Computed values

TiNi2Au intermetallic in Fm-3m, cubic by DFT-r2SCAN → volume 13.4 Å³ per atom
hcp Nb in P6_3/mmc, hexagonal by revTPSS → volume 18.5 Å³ per atom [experimental value: Nb (Im-3m): volume 17.98 Å³/atom (diffraction)]
HfSn2O6 (hafnium tin oxide) in P-3m1, trigonal by DFT-PBE → volume 11.2 Å³ per atom
Sc2InN3 (scandium indium nitride) in C2/m, monoclinic by PET-OMat-S (machine-learned potential) → volume 12.0 Å³ per atom
ordered In0.25Ga0.75Se0.75S0.25 in P3m1, trigonal, +1% uniaxial strain along [0001] by PET-OMat-S+D3(BJ) (machine-learned potential) → volume 25.2 Å³ per atom
ZrHf3Si4 in Pmm2, at 9 GPa by MACE-MPA-0 (machine-learned potential) → volume 16.7 Å³ per atom
SrPbSn2O6 in I-42m, +2% uniaxial strain along [001] by DFT-PBE → volume 14.0 Å³ per atom
HfWO5 (hafnium tungsten oxide) in Pm, monoclinic by DFT-PBEsol → volume 12.8 Å³ per atom
ZrMoSi4 (zirconium molybdenum silicide) in P2, monoclinic, -1.6% uniaxial strain along [001] by DFT (LDA) → volume 14.3 Å³ per atom
ZrSiGe2 in Pmm2, orthorhombic by MACE-MPA-0 (machine-learned potential) → volume 19.8 Å³ per atom
Li2HOI in Pnma, orthorhombic by DFT-PBE → volume 19.6 Å³ per atom [experimental value: volume 19.12 Å³/atom (diffraction)]
YMnB3C in Pbam, orthorhombic by DFT-PBE → volume 9.2 Å³ per atom
L12 FeNi3 by revPBE → volume 11.4 Å³ per atom [experimental value: volume 11.14 Å³/atom (diffraction)]
ordered Mg0.25Cd0.25Zn0.5O in Cm, monoclinic, +2% biaxial strain in the (001) plane by DFT-PBE → volume 13.6 Å³ per atom
Pb3SnTi2O9 in P4/mmm by MACE-MPA-0 (machine-learned potential) → volume 13.0 Å³ per atom
ordered Cd0.5Hg0.5Se in P-4m2, tetragonal by DFT (LDA) → volume 27.8 Å³ per atom
L12 ScAl3 by DFT (LDA) → volume 16.4 Å³ per atom
BAlNP in Pmc2_1, orthorhombic by DFT-PBE → volume 11.7 Å³ per atom
Cs2TiPCl in P-6m2, hexagonal by DFT-PBEsol → volume 35.8 Å³ per atom
rocksalt CsCl in Fm-3m, cubic, +2% uniaxial strain along [110] by RPBE → volume 49.2 Å³ per atom [experimental value: unstrained CsCl (Fm-3m): volume 43.24 Å³/atom (diffraction)]
W3Mo4 intermetallic in Fmmm, orthorhombic, -0.8% biaxial strain in the (001) plane by CHGNet 0.3.0 (machine-learned potential) → volume 16.0 Å³ per atom
CsLuTi2O6 in Amm2, at 1.5 GPa by DFT-r2SCAN → volume 12.5 Å³ per atom
ordered Ta0.5Nb0.5C in R-3m, rhombohedral, +3.6% biaxial strain in the (0001) plane by DFT-PBE → volume 11.8 Å³ per atom
ordered K0.5Na0.5AlTe2 in I422, tetragonal by rev-vdW-DF2 → volume 30.3 Å³ per atom
LiOsO3 (lithium osmium oxide) in R-3c, rhombohedral, +1.5% biaxial strain in the (0001) plane by LAK → volume 10.2 Å³ per atom
Ta3W2C5 (tantalum tungsten carbide) in R-3m, rhombohedral, +3% biaxial strain in the (0001) plane by PET-MAD-S 1.6 (machine-learned potential) → volume 11.1 Å³ per atom
BaAl2SnO6 (barium aluminum tin oxide) in R32, rhombohedral by MACE-MPA-0+D3(BJ) (machine-learned potential) → volume 11.4 Å³ per atom
ZrMoIr2Si2 (zirconium molybdenum iridium silicide) in Pmc2_1, orthorhombic, at 8 GPa by CHGNet 0.3.0 (machine-learned potential) → volume 14.7 Å³ per atom
TiAsCl in P3m1, +1% biaxial strain in the (0001) plane by r2SCAN+rVV10 → volume 21.8 Å³ per atom
ScGaAl2O6 (scandium gallium aluminum oxide) in P-3m1, trigonal by DFT-PBEsol → volume 9.9 Å³ per atom
Hf2CSi in R-3m, rhombohedral, +2% biaxial strain in the (0001) plane by DFT-PBE → volume 15.9 Å³ per atom
MgZnO2 in Amm2 by DFT-PBE → volume 9.9 Å³ per atom